crystal; space group; case; functional; remark; result; experimental value
Br1 O1 Y1; -; two-dimensional crystal, on the lattice of SbOBr; r2SCAN; -; conduction band minimum below the vacuum level 2.09 eV; -
Mo2 Ta1 W1; P2/m, monoclinic; -; r2SCAN; -; "d_min(Mo–first shell) 2.746 angstrom; largest Mo–ligand distance in the first coordination shell 2.777 angstrom"; -
ordered HfSe₁.₅S₀.₅; -; two-dimensional crystal, -0.8% uniaxial strain along a shortest lattice vector; PBE0@PBE; -; ionization potential (IP) 6.31 eV; -
In4P2AsSb; P-4m2; at 8 GPa; r2SCAN; -; V/N 25.7 Å3/atom; -
O7 Ru2 V1 Y1; C2/c, monoclinic; -; PBE+U; -; largest local spin magnetic moment μ_spin 1.940 Bohr magnetons; -
fcc Rh; -; -; optB88-vdW; -; bulk elastic modulus 260 GPa; bulk modulus = 270.4 GPa (300 K)
As3 Cd4 Cu1; P6̄m2, hexagonal; at 2 GPa; PBEsol; -; electronic density of states near the Fermi level (within about 0.2 eV) 0.333 states/eV per atom; -
Pd1 Si1 Ti1; F222, orthorhombic; -; SevenNet-l3i5 (machine-learned potential); -; formation energy -0.56 eV atom⁻¹; -
ordered Hg₀.₄Mg₀.₆S₀.₄Se₀.₆; R3m, rhombohedral; -; PBEsol; doubtful: the gap is so narrow that the bands may be inverted; average electron effective mass 0.06 mₑ; -
Al2 As1 In1 P2; Cm, monoclinic; -; PBE; -; bulk elastic modulus 70 GPa; -
α-quartz GeO₂; -; +1.5% uniaxial strain along [1-100], other dimensions held; PBEsol; -; "min. optical phonon freq. at Γ (imag. as negative) 112.4 1/cm; mean electronic dielectric constant ε∞ 3.149; long-wavelength index of refraction (isotropic average) 1.774"; "unstrained GeO2 (P42/mnm): electronic permittivity = 4.1 (in the basal plane); unstrained GeO2 (quartz, P3121): refractive index = 1.735"
In1 O4 Sb3 Se2; Amm2, orthorhombic; at 16 GPa; r2SCAN+D3(BJ); -; computed electronic band gap 0.00 eV; -
Bi2 Cd1 O4; I4/mmm, tetragonal; at 4 GPa; PBE; -; electronic density of states near the Fermi level (within about 0.2 eV) 0.068 states/eV per atom; -
ordered Cs₁.₅K₀.₅AgSb; Pm, monoclinic; +1.5% biaxial strain in the (001) plane; PBE; -; V/N 42.3 Å3/atom; -
Cd1 La1 Li2; Fm3̄m, cubic; -; r2SCAN; -; computed electronic band gap 0.00 eV; -
ordered Cd₀.₂Hg₀.₄Zn₀.₄S; Imm2, orthorhombic; -1.5% biaxial strain in the (010) plane; PBE; -; "hole eff. mass (directional harmonic avg.) 0.236 mₑ; E(ε) − E(0) 3.376 meV per atom; direction-averaged in-plane stress σip (positive for tension) -1.410 GPa"; -
Na6 O8 Si1 W1; P2, monoclinic; +1% biaxial strain in the (100) plane; PET-OMAD-S (machine-learned potential); -; V/N 12.0 Å3/atom; -
LiNb2O5; Cmmm; +2.25% uniaxial strain along [010]; PBE; -; computed electronic band gap 0.00 eV; -
CaHgGeSe3; P-6; -; PBE; without LO-TO splitting; highest-frequency Γ mode without LO–TO splitting 297 1/cm; -
InGa3As2Sb2; P3m1; +2.4% biaxial strain in the (0001) plane; PBE; -; lattice strain perpendicular to the (0001) planes -0.902 %; -
Cr4 Cu3 Gd1 O12; Immm, orthorhombic; -; PBE+U; -; V/N 10.2 Å3/atom; -
stannite-type Cu₂ZnSnSe₄; -; +1.5% biaxial strain in the (100) plane, other dimensions held; PBEsol; -; "average nearest-neighbour interatomic distance 2.444 angstrom; d_min(Sn–first shell) 2.612 angstrom; largest Sn–ligand distance in the first coordination shell 2.612 angstrom"; -
Hf1 Se2 Te2 W1; P2/m, monoclinic; -; MACE-MPA-0 (machine-learned potential); without LO-TO splitting; highest-frequency Γ mode without LO–TO splitting 193 1/cm; -
antifluorite Li2Se; Fm-3m; -; r2SCAN; -; average electron effective mass 0.37 mₑ; -